| formula | space group | case | functional | remark | result | experiment |
|---|---|---|---|---|---|---|
| Bi3Se4 | R-3m | - | r²SCAN+D4, for the best-conducting or the mean polarisation | above a zero of ε1 at 1.23 eV that is too damped to count | energy of the lowest plasmon for the best-conducting or the mean polarisation 7.43 eV | - |
| Sr4Cu2O7 | P21/c | - | r²SCAN's bands fitted to HSE06's (with spin-orbit coupling) | - | band gap of the bands used, in HSE06 with spin-orbit coupling 2.21 eV | - |
| ZnAs | Pbca | - | HSE06 | - | calculated band gap 0.9 eV | band gap 0.9 eV (diffuse reflectance) |
| Mg3In2S6 | C2/m | (10-1) surface | r2SCAN | - | surface energy 0.4 J/m² | - |
| Ca2PrZn | I4/mmm | - | r²SCAN+rVV10, with independent particles | - | film's extinction coefficient k at 193 nm 1.69; film's refractive index n at 193 nm 1.07; thickness for an optical density of 3 at 193 nm 67 nm | - |
| Zr9Pt11 | I4/m | - | r2SCAN | - | redness a* 3; least plasma energy over polarisations 2.33 eV; ratio of the second-greatest to the greatest of the three principal plasma energies 0.85; mean ε2 of the transitions between bands from 800 to 2500 nm 45.1; mean absorption of a small sphere in water from 700 to 1350 nm 5.5 μm² per μm³; mean absorption of a small sphere in water from 400 to 700 nm 14.1 μm² per μm³ | - |
| SrCu2GeS4 | P3221 | (11-20) surface | r2SCAN | may be polar | surface energy 0.6 J/m² | - |
| GaGeTe | R-3m | - | r2SCAN | without LO-TO splitting | highest zone-center phonon 294 cm⁻¹ | highest zone-centre phonon 296 cm⁻¹ (alpha, trigonal layered, 300 K, Raman scattering) |
| Sc2AlSi | Amm2 | - | r²SCAN with the coupling to phonons | - | Sommerfeld coefficient γ in r2SCAN, with any correction for spin-orbit coupling 6.85 mJ/(mol K²) | - |
| Th3Si2 | P4/mbm | (201) surface | r2SCAN | - | work function 3.3 eV | - |
| Aurivillius-phase SrBi2Ta2O9 | Cmc21 | (100) surface | r2SCAN | - | ionization energy 7.7 eV | - |
| CsAu2In2 | I4/mmm | - | r2SCAN | - | resistivity at 300 K of a square wire 8 nm wide in r2SCAN 55.1 μΩ cm | - |
| MgRhBi | P42/mnm | - | r²SCAN+rVV10 | - | volume 21 Å³ per atom | - |
| NdGaSb2 | I-42d | - | r²SCAN+rVV10 | - | bulk modulus 68 GPa | - |
| spinel HgCr2O4 | - | - | the spin-polarised Bethe-Salpeter equation (on G0W0's levels from HSE06) | - | energy of the lowest d-d exciton by the Bethe-Salpeter equation 2.07 eV | - |
| CaCu4P3 | P4/mmm | (112) surface | r2SCAN | - | work function 4.2 eV | - |